{"formula": "Al2BAs3", "sg": "I-4m2", "case": "+1.5% biaxial strain in the (001) plane", "xc": "PET-OMAD-S+D3(BJ) (machine-learned potential)", "κl,avg (300 K) [W/(m K)]": 36.99, "κL (⊥ c, 300 K) [W/(m K)]": 43.52, "orientation-averaged phonon thermal conductivity at room temperature for isotopically pure material [W/(m K)]": 37.30}
{"formula": "Mg4ZnO5", "sg": "Immm", "case": "at 4 GPa", "xc": "PET-OMAD-S (machine-learned potential)", "κl,avg (300 K) [W/(m K)]": 19.07, "orientation-averaged phonon thermal conductivity at room temperature for isotopically pure material [W/(m K)]": 20.00}
{"formula": "diamond (C)", "case": "-1.5% uniaxial strain along [110]", "xc": "PET-OMat-S (machine-learned potential)", "κl,avg (300 K) [W/(m K)]": 2326, "orientation-averaged phonon thermal conductivity at room temperature for isotopically pure material [W/(m K)]": 3278, "measured": "unstrained C (diamond, Fd-3m): thermal conductivity = 2100 W/(m K) (typical value)"}
{"formula": "alpha-GeTe", "sg": "R3m", "xc": "DFT (r2SCAN)", "remark": "doubtful: two programs disagree under PBEsol", "κl,avg (300 K) [W/(m K)]": 3.406, "κL (⊥ c, 300 K) [W/(m K)]": 4.181, "orientation-averaged phonon thermal conductivity at room temperature for isotopically pure material [W/(m K)]": 3.509, "measured": "thermal conductivity = 8 W/(m K) (300 K), thermal conductivity = 3 W/(m K) (1e+21 carriers per cm³, 300 K, lattice part, pristine, p-type)"}
{"formula": "Li2SnS3", "sg": "Imm2", "xc": "DFT (r2SCAN)", "κl,avg (300 K) [W/(m K)]": 8.560, "orientation-averaged phonon thermal conductivity at room temperature for isotopically pure material [W/(m K)]": 8.881}
{"formula": "In3GaP4", "sg": "P-43m", "xc": "PET-OMAD-S (machine-learned potential)", "κl,avg (300 K) [W/(m K)]": 41.73, "orientation-averaged phonon thermal conductivity at room temperature for isotopically pure material [W/(m K)]": 42.37}
{"formula": "NaLuS2", "sg": "R-3m", "xc": "PET-OMat-S (machine-learned potential)", "κl,avg (300 K) [W/(m K)]": 3.889, "κL (⊥ c, 300 K) [W/(m K)]": 4.777, "c-axis component of the lattice thermal conductivity tensor at room temperature [W/(m K)]": 2.113, "orientation-averaged phonon thermal conductivity at room temperature for isotopically pure material [W/(m K)]": 3.899}
{"formula": "BeZnTe2", "sg": "R3m", "case": "+1.5% biaxial strain in the (0001) plane", "xc": "DFT (r2SCAN)", "κl,avg (300 K) [W/(m K)]": 20.23, "κL (⊥ c, 300 K) [W/(m K)]": 20.58, "c-axis component of the lattice thermal conductivity tensor at room temperature [W/(m K)]": 19.54, "orientation-averaged phonon thermal conductivity at room temperature for isotopically pure material [W/(m K)]": 21.90}
{"formula": "Mg2ZnO3", "sg": "Cmcm", "xc": "PET-OMat-S (machine-learned potential)", "κl,avg (300 K) [W/(m K)]": 12.07, "orientation-averaged phonon thermal conductivity at room temperature for isotopically pure material [W/(m K)]": 12.26}
{"formula": "ScAl5N6", "sg": "P3m1", "case": "-1.5% biaxial strain in the (0001) plane", "xc": "PET-OMAD-S (machine-learned potential)", "κl,avg (300 K) [W/(m K)]": 103.9, "κL (⊥ c, 300 K) [W/(m K)]": 134.0, "c-axis component of the lattice thermal conductivity tensor at room temperature [W/(m K)]": 43.71, "orientation-averaged phonon thermal conductivity at room temperature for isotopically pure material [W/(m K)]": 104.0}
{"formula": "InAl3Sb4", "sg": "Pmm2", "xc": "PET-OMAD-S+D3(BJ) (machine-learned potential)", "κl,avg (300 K) [W/(m K)]": 12.15, "orientation-averaged phonon thermal conductivity at room temperature for isotopically pure material [W/(m K)]": 12.23}
{"formula": "GaAl2N3", "sg": "I-4m2", "xc": "PET-OMat-S (machine-learned potential)", "κl,avg (300 K) [W/(m K)]": 106.0, "κL (⊥ c, 300 K) [W/(m K)]": 124.6, "orientation-averaged phonon thermal conductivity at room temperature for isotopically pure material [W/(m K)]": 110.9}
{"formula": "Ga4P3As", "sg": "Amm2", "xc": "PET-MAD-S 1.6 (machine-learned potential)", "κl,avg (300 K) [W/(m K)]": 40.35, "orientation-averaged phonon thermal conductivity at room temperature for isotopically pure material [W/(m K)]": 41.71}
{"formula": "Ag2GeS3", "sg": "Cmc21", "xc": "PET-OMat-S (machine-learned potential)", "κl,avg (300 K) [W/(m K)]": 0.388, "orientation-averaged phonon thermal conductivity at room temperature for isotopically pure material [W/(m K)]": 0.390, "measured": "thermal conductivity = 0.26 W/(m K) (polycrystal, 91% dense, 300 K, PPMS thermal transport)"}
{"formula": "chalcopyrite ZnGeP2", "sg": "I-42d", "xc": "PET-OMAD-S (machine-learned potential)", "κl,avg (300 K) [W/(m K)]": 40.66, "κL (⊥ c, 300 K) [W/(m K)]": 40.95, "c-axis component of the lattice thermal conductivity tensor at room temperature [W/(m K)]": 40.09, "orientation-averaged phonon thermal conductivity at room temperature for isotopically pure material [W/(m K)]": 45.43, "measured": "thermal conductivity = 0.35 W/(cm K) (chalcopyrite, single crystal), thermal conductivity = 35 W/(m K) (single crystal, in the basal plane), thermal conductivity = 36 W/(m K) (along c, 300 K)"}
{"formula": "MgZnO2", "sg": "C2/m", "case": "at 2.5 GPa", "xc": "PET-MAD-S 1.6 (machine-learned potential)", "κl,avg (300 K) [W/(m K)]": 10.07, "orientation-averaged phonon thermal conductivity at room temperature for isotopically pure material [W/(m K)]": 10.26}
{"formula": "NaLiAl2O4", "sg": "R-3m", "case": "1 + 1 superlattice", "xc": "DFT (r2SCAN)", "remark": "doubtful: two programs disagree under PBEsol", "κl,avg (300 K) [W/(m K)]": 18.93, "orientation-averaged phonon thermal conductivity at room temperature for isotopically pure material [W/(m K)]": 19.32}
{"formula": "Al3P2As", "sg": "I-4m2", "case": "at 3 GPa", "xc": "DFT (r2SCAN)", "κl,avg (300 K) [W/(m K)]": 57.24, "κL (⊥ c, 300 K) [W/(m K)]": 64.50, "orientation-averaged phonon thermal conductivity at room temperature for isotopically pure material [W/(m K)]": 57.24}
{"formula": "ScAl4N5", "sg": "I-4m2", "case": "-2.25% uniaxial strain along [100]", "xc": "PET-MAD-S 1.6+D3(BJ) (machine-learned potential)", "κl,avg (300 K) [W/(m K)]": 109.9, "κL (⊥ c, 300 K) [W/(m K)]": 141.6, "orientation-averaged phonon thermal conductivity at room temperature for isotopically pure material [W/(m K)]": 110.0}
{"formula": "MgCdHg2Te4", "sg": "I-42m", "xc": "DFT (PBEsol)", "remark": "doubtful: two programs disagree under PBEsol", "κl,avg (300 K) [W/(m K)]": 1.295, "κL (⊥ c, 300 K) [W/(m K)]": 1.394, "c-axis component of the lattice thermal conductivity tensor at room temperature [W/(m K)]": 1.099, "orientation-averaged phonon thermal conductivity at room temperature for isotopically pure material [W/(m K)]": 1.301}
{"formula": "KSe", "sg": "P-6m2", "xc": "PET-MAD-S 1.6 (machine-learned potential)", "κl,avg (300 K) [W/(m K)]": 0.858, "κL (⊥ c, 300 K) [W/(m K)]": 0.974, "c-axis component of the lattice thermal conductivity tensor at room temperature [W/(m K)]": 0.625, "orientation-averaged phonon thermal conductivity at room temperature for isotopically pure material [W/(m K)]": 0.865}
{"formula": "wurtzite SiC", "case": "+0.8% uniaxial strain along [1-100]", "xc": "PET-OMat-S (machine-learned potential)", "κl,avg (300 K) [W/(m K)]": 398.5, "κL (⊥ c, 300 K) [W/(m K)]": 428.7, "c-axis component of the lattice thermal conductivity tensor at room temperature [W/(m K)]": 338.2, "orientation-averaged phonon thermal conductivity at room temperature for isotopically pure material [W/(m K)]": 443.6, "measured": "SiC (6H, P63mc): thermal conductivity = 4.9 W/(cm K) (single crystal, in the basal plane, 300 K, n-type, N impurity 1e17 per cm3, longitudinal heat flow); unstrained SiC (4H, P63mc): thermal conductivity = 4.9 W/(cm K) (298 K, high purity), thermal conductivity = 345 W/(m K) (single crystal, along c, 300 K, semi-insulating)"}
{"formula": "1T-HfS2", "sg": "P-3m1", "xc": "rVV10", "κl,avg (300 K) [W/(m K)]": 10.36, "κL (⊥ c, 300 K) [W/(m K)]": 13.98, "c-axis component of the lattice thermal conductivity tensor at room temperature [W/(m K)]": 3.109, "orientation-averaged phonon thermal conductivity at room temperature for isotopically pure material [W/(m K)]": 10.42}
{"formula": "orthorhombic InVO4", "xc": "PET-OMat-S+D3(BJ) (machine-learned potential)", "κl,avg (300 K) [W/(m K)]": 9.750, "orientation-averaged phonon thermal conductivity at room temperature for isotopically pure material [W/(m K)]": 9.762}